{"compound": "SrHBr", "space_group": "P4/nmm, tetragonal", "method": "r²SCAN", "ω_max [cm-1]": 1032, "highest zone-centre LO frequency [cm-1]": 1032, "average phonon wavenumber [cm-1]": 351, "Debye temp. (from avg. phonon frequency) [K]": 674, "largest gap in the phonon spectrum [cm-1]": 577, "vibrational zero-point energy [meV/atom]": 65.3}
{"compound": "Mg₃Fe₂O₇", "space_group": "Cmc2₁, orthorhombic", "method": "r2SCAN+U", "ω_max [cm-1]": 702, "highest zone-centre LO frequency [cm-1]": 692, "average phonon wavenumber [cm-1]": 374, "Debye temp. (from avg. phonon frequency) [K]": 717, "largest gap in the phonon spectrum [cm-1]": 0, "vibrational zero-point energy [meV/atom]": 69.5}
{"compound": "NaBa3TaO6", "space_group": "R-3c", "method": "r²SCAN", "ω_max [cm-1]": 703, "average phonon wavenumber [cm-1]": 259, "Debye temp. (from avg. phonon frequency) [K]": 496, "largest gap in the phonon spectrum [cm-1]": 94, "vibrational zero-point energy [meV/atom]": 48.1, "c_v at 298 K [J/(g K)]": 0.329}
{"compound": "Ruddlesden-Popper Sr₂TiO₄", "method": "r²SCAN", "ω_max [cm-1]": 822, "highest zone-centre LO frequency [cm-1]": 727, "average phonon wavenumber [cm-1]": 300, "Debye temp. (from avg. phonon frequency) [K]": 575, "largest gap in the phonon spectrum [cm-1]": 7, "vibrational zero-point energy [meV/atom]": 55.7}
{"compound": "A15 Mo₃Ge", "method": "r²SCAN", "ω_max [cm-1]": 306, "average phonon wavenumber [cm-1]": 196, "Debye temp. (from avg. phonon frequency) [K]": 376, "largest gap in the phonon spectrum [cm-1]": 0, "vibrational zero-point energy [meV/atom]": 36.5, "c_v at 298 K [J/(g K)]": 0.256, "expt.": "Debye temperature = 510 K (polycrystal, calorimetric, low-temperature specific heat)"}
{"compound": "salesite (Cu(IO₃)(OH))", "method": "r2SCAN+rVV10", "ω_max [cm-1]": 3419, "highest zone-centre LO frequency [cm-1]": 3419, "average phonon wavenumber [cm-1]": 537, "Debye temp. (from avg. phonon frequency) [K]": 1030, "largest gap in the phonon spectrum [cm-1]": 2314, "vibrational zero-point energy [meV/atom]": 99.9}
{"compound": "AlSiP", "space_group": "R3m", "method": "r²SCAN", "ω_max [cm-1]": 504, "highest zone-centre LO frequency [cm-1]": 504, "average phonon wavenumber [cm-1]": 315, "Debye temp. (from avg. phonon frequency) [K]": 605, "largest gap in the phonon spectrum [cm-1]": 0, "vibrational zero-point energy [meV/atom]": 58.7}
{"compound": "AsOF₃", "space_group": "P1, triclinic", "method": "r2SCAN+rVV10", "ω_max [cm-1]": 946, "highest zone-centre LO frequency [cm-1]": 941, "average phonon wavenumber [cm-1]": 382, "Debye temp. (from avg. phonon frequency) [K]": 733, "largest gap in the phonon spectrum [cm-1]": 75, "vibrational zero-point energy [meV/atom]": 71.0}